{"formula": "LaZn2P2", "sg": "I4/mmm", "xc": "PET-OMat-S (machine-learned potential)", "isotropic shear modulus μ (Hill approximation) [GPa]": 33.78, "isotropic Young's modulus in the Voigt–Reuss–Hill (VRH) scheme [GPa]": 88.70, "c11 [GPa]": 151.3, "c12 [GPa]": 58.35, "c13 [GPa]": 39.60, "c33 [GPa]": 137.4}
{"formula": "CrGaNb2O8", "sg": "#12", "xc": "SevenNet-0 (machine-learned potential)", "isotropic shear modulus μ (Hill approximation) [GPa]": 34.62, "isotropic Young's modulus in the Voigt–Reuss–Hill (VRH) scheme [GPa]": 90.93, "highest phonon frequency at q = 0 for the cell used in the calculation [cm-1]": 893.6, "Poisson's ratio (Voigt–Reuss–Hill average)": 0.313, "polycrystalline P-wave velocity [km s⁻¹]": 5.305, "aggregate shear-wave velocity VS [km s⁻¹]": 2.766}
{"formula": "HgCd3S2Se2", "sg": "#160", "xc": "PBEsol", "isotropic shear modulus μ (Hill approximation) [GPa]": 15.87, "isotropic Young's modulus in the Voigt–Reuss–Hill (VRH) scheme [GPa]": 43.51, "c11 [GPa]": 82.17, "c12 [GPa]": 44.86, "c13 [GPa]": 40.26, "c33 [GPa]": 88.17}
{"formula": "NbTiMo2Si4", "sg": "Pm", "xc": "PET-MAD-S 1.6 (machine-learned potential)", "remark": "doubtful: it relaxed to a cell whose proportions differ from the given one's by over 8%", "isotropic shear modulus μ (Hill approximation) [GPa]": 98.80, "isotropic Young's modulus in the Voigt–Reuss–Hill (VRH) scheme [GPa]": 252.4, "Poisson's ratio (Voigt–Reuss–Hill average)": 0.277, "polycrystalline P-wave velocity [km s⁻¹]": 7.091, "aggregate shear-wave velocity VS [km s⁻¹]": 3.937, "Debye temperature ΘD from the average sound velocity [K]": 535.5}
{"formula": "TaMoCN", "sg": "#44", "xc": "MACE-MPA-0 (machine-learned potential)", "isotropic shear modulus μ (Hill approximation) [GPa]": 139.9, "isotropic Young's modulus in the Voigt–Reuss–Hill (VRH) scheme [GPa]": 372.6, "Poisson's ratio (Voigt–Reuss–Hill average)": 0.332, "polycrystalline P-wave velocity [km s⁻¹]": 6.854, "aggregate shear-wave velocity VS [km s⁻¹]": 3.440, "Debye temperature ΘD from the average sound velocity [K]": 522.3}
{"formula": "cadmium monosulfide (CdS)", "sg": "#36", "observed": "CdS (P63mc): Young's modulus 42 GPa, longitudinal speed of sound 4.47 km/s; CdS (hexagonal, P63mc): shear modulus 15 GPa (293 K, polycrystal average from single-crystal data), Poisson's ratio 0.38 (polycrystal, 293 K); CdS (hexagonal, class 6mm, P63mc): transverse speed of sound 1800 m/s (piezoelectrically stiffened shear mode v4D); CdS (wurtzite, P63mc): Debye temperature 220 K", "xc": "PBEsol", "isotropic shear modulus μ (Hill approximation) [GPa]": 17.12, "isotropic Young's modulus in the Voigt–Reuss–Hill (VRH) scheme [GPa]": 46.96, "Poisson's ratio (Voigt–Reuss–Hill average)": 0.372, "polycrystalline P-wave velocity [km s⁻¹]": 4.169, "aggregate shear-wave velocity VS [km s⁻¹]": 1.884, "Debye temperature ΘD from the average sound velocity [K]": 216.7}
{"formula": "Hf3NbC2N2", "sg": "#123", "xc": "PET-OMat-S (machine-learned potential)", "isotropic shear modulus μ (Hill approximation) [GPa]": 161.7, "isotropic Young's modulus in the Voigt–Reuss–Hill (VRH) scheme [GPa]": 400.8, "c11 [GPa]": 485.3, "c12 [GPa]": 191.1, "c13 [GPa]": 107.7, "c33 [GPa]": 522.4}
{"formula": "Nb2TiMo", "sg": "#225", "xc": "SevenNet-0 (machine-learned potential)", "isotropic shear modulus μ (Hill approximation) [GPa]": 7.48, "isotropic Young's modulus in the Voigt–Reuss–Hill (VRH) scheme [GPa]": 22.13, "c11 [GPa]": 210.9, "c12 [GPa]": 161.7, "c44 [GPa]": 2.36, "Poisson's ratio (Voigt–Reuss–Hill average)": 0.479}
{"formula": "Na2AcYTeS3", "sg": "#6", "xc": "PBEsol", "isotropic shear modulus μ (Hill approximation) [GPa]": 21.41, "isotropic Young's modulus in the Voigt–Reuss–Hill (VRH) scheme [GPa]": 53.79, "highest phonon frequency at q = 0 for the cell used in the calculation [cm-1]": 253.8, "alloy formation enthalpy from the P2/m parent compounds Na2AcYS4 and Na2AcYTe4 [meV atom⁻¹]": 6.563, "Poisson's ratio (Voigt–Reuss–Hill average)": 0.256, "polycrystalline P-wave velocity [km s⁻¹]": 3.756}
{"formula": "PdAuAgCu", "sg": "#99", "xc": "PET-OMAD-S (machine-learned potential)", "isotropic shear modulus μ (Hill approximation) [GPa]": 42.37, "isotropic Young's modulus in the Voigt–Reuss–Hill (VRH) scheme [GPa]": 116.3, "c11 [GPa]": 206.7, "c12 [GPa]": 108.1, "c13 [GPa]": 141.3, "c33 [GPa]": 167.8}
{"formula": "Ir4Ni", "sg": "I4/m", "xc": "PET-OMat-S (machine-learned potential)", "isotropic shear modulus μ (Hill approximation) [GPa]": 162.1, "isotropic Young's modulus in the Voigt–Reuss–Hill (VRH) scheme [GPa]": 412.7, "c11 [GPa]": 486.2, "c12 [GPa]": 209.6, "c13 [GPa]": 217.7, "c33 [GPa]": 461.8}
{"formula": "silver tantalate (AgTaO3)", "sg": "#167", "xc": "PBEsol", "isotropic shear modulus μ (Hill approximation) [GPa]": 72.64, "isotropic Young's modulus in the Voigt–Reuss–Hill (VRH) scheme [GPa]": 194.2, "c11 [GPa]": 310.1, "c12 [GPa]": 129.1, "c13 [GPa]": 158.7}
{"formula": "Sr4Po3S", "sg": "#221", "xc": "PET-MAD-S 1.6 (machine-learned potential)", "isotropic shear modulus μ (Hill approximation) [GPa]": 22.94, "isotropic Young's modulus in the Voigt–Reuss–Hill (VRH) scheme [GPa]": 56.24, "highest phonon frequency at q = 0 for the cell used in the calculation [cm-1]": 137.6, "Poisson's ratio (Voigt–Reuss–Hill average)": 0.226, "polycrystalline P-wave velocity [km s⁻¹]": 3.372, "aggregate shear-wave velocity VS [km s⁻¹]": 2.007}
{"formula": "SrZrSi2O7", "sg": "#5", "xc": "SevenNet-l3i5 (machine-learned potential)", "isotropic shear modulus μ (Hill approximation) [GPa]": 57.21, "isotropic Young's modulus in the Voigt–Reuss–Hill (VRH) scheme [GPa]": 149.9, "Poisson's ratio (Voigt–Reuss–Hill average)": 0.310, "polycrystalline P-wave velocity [km s⁻¹]": 7.278, "aggregate shear-wave velocity VS [km s⁻¹]": 3.820, "Debye temperature ΘD from the average sound velocity [K]": 536.0}
{"formula": "K2SrMgP2", "sg": "#115", "xc": "PBEsol", "isotropic shear modulus μ (Hill approximation) [GPa]": 13.28, "isotropic Young's modulus in the Voigt–Reuss–Hill (VRH) scheme [GPa]": 34.21, "c11 [GPa]": 48.97, "c12 [GPa]": 15.13, "c13 [GPa]": 16.99}
{"formula": "InAlGa2Sb4", "sg": "Amm2", "xc": "PBEsol", "isotropic shear modulus μ (Hill approximation) [GPa]": 26.03, "isotropic Young's modulus in the Voigt–Reuss–Hill (VRH) scheme [GPa]": 66.28, "Poisson's ratio (Voigt–Reuss–Hill average)": 0.273, "Vickers hardness (empirical model) [GPa]": 3.930, "polycrystalline P-wave velocity [km s⁻¹]": 3.973, "aggregate shear-wave velocity VS [km s⁻¹]": 2.219}
{"formula": "CoNiFe", "sg": "#44", "observed": "CoNiFe (alloy, Fm-3m): Young's modulus 174 GPa (isotropic average from single-crystal sound velocities), Poisson's ratio 0.34 (isotropic average from single-crystal sound velocities); CoNiFe (fcc, Fm-3m): shear modulus 62.1 GPa", "xc": "MACE-MPA-0 (machine-learned potential)", "isotropic shear modulus μ (Hill approximation) [GPa]": 72.15, "isotropic Young's modulus in the Voigt–Reuss–Hill (VRH) scheme [GPa]": 189.9, "Poisson's ratio (Voigt–Reuss–Hill average)": 0.316, "polycrystalline P-wave velocity [km s⁻¹]": 5.609, "aggregate shear-wave velocity VS [km s⁻¹]": 2.910, "Debye temperature ΘD from the average sound velocity [K]": 432.5}
{"formula": "LiCaIrH6", "sg": "#216", "xc": "MACE-MPA-0 (machine-learned potential)", "isotropic shear modulus μ (Hill approximation) [GPa]": 27.28, "isotropic Young's modulus in the Voigt–Reuss–Hill (VRH) scheme [GPa]": 68.34, "c11 [GPa]": 85.35, "c12 [GPa]": 26.43, "c44 [GPa]": 25.91, "Poisson's ratio (Voigt–Reuss–Hill average)": 0.253}
{"formula": "AlNbO4", "sg": "P21/c", "xc": "SevenNet-0 (machine-learned potential)", "isotropic shear modulus μ (Hill approximation) [GPa]": 95.54, "isotropic Young's modulus in the Voigt–Reuss–Hill (VRH) scheme [GPa]": 248.2, "Poisson's ratio (Voigt–Reuss–Hill average)": 0.299, "polycrystalline P-wave velocity [km s⁻¹]": 8.384, "aggregate shear-wave velocity VS [km s⁻¹]": 4.491, "Debye temperature ΘD from the average sound velocity [K]": 676.7}
{"formula": "LuSi2NbO8", "sg": "I-4m2", "xc": "PET-OMAD-S (machine-learned potential)", "isotropic shear modulus μ (Hill approximation) [GPa]": 92.49, "isotropic Young's modulus in the Voigt–Reuss–Hill (VRH) scheme [GPa]": 241.9, "c11 [GPa]": 375.0, "c12 [GPa]": 76.65, "c13 [GPa]": 138.6, "c33 [GPa]": 451.6}
{"formula": "MgCdHg2Te4", "sg": "#121", "xc": "PET-OMAD-S (machine-learned potential)", "isotropic shear modulus μ (Hill approximation) [GPa]": 9.47, "isotropic Young's modulus in the Voigt–Reuss–Hill (VRH) scheme [GPa]": 26.20, "c11 [GPa]": 43.68, "c12 [GPa]": 34.36, "c13 [GPa]": 33.98, "c33 [GPa]": 44.03}
{"formula": "AcLaTl2Se2S2", "sg": "#10", "xc": "MACE-MPA-0 (machine-learned potential)", "isotropic shear modulus μ (Hill approximation) [GPa]": 17.92, "isotropic Young's modulus in the Voigt–Reuss–Hill (VRH) scheme [GPa]": 45.97, "highest phonon frequency at q = 0 for the cell used in the calculation [cm-1]": 214.9, "alloy formation enthalpy from the P2/m parent compounds AcLaTl2Se4 and AcLaTl2S4 [meV atom⁻¹]": 4.190, "Poisson's ratio (Voigt–Reuss–Hill average)": 0.283, "polycrystalline P-wave velocity [km s⁻¹]": 3.047}
{"formula": "Sr2SbI", "sg": "#166", "xc": "PET-OMAD-S (machine-learned potential)", "isotropic shear modulus μ (Hill approximation) [GPa]": 13.54, "isotropic Young's modulus in the Voigt–Reuss–Hill (VRH) scheme [GPa]": 33.44, "c11 [GPa]": 43.51, "c12 [GPa]": 12.53, "c13 [GPa]": 12.81, "c33 [GPa]": 29.30}
{"formula": "KLi2BN2", "sg": "#139", "xc": "PET-OMAD-S+D3(BJ) (machine-learned potential)", "isotropic shear modulus μ (Hill approximation) [GPa]": 33.92, "isotropic Young's modulus in the Voigt–Reuss–Hill (VRH) scheme [GPa]": 87.50, "c11 [GPa]": 108.6, "c12 [GPa]": 67.88, "c13 [GPa]": 35.73, "c33 [GPa]": 128.8}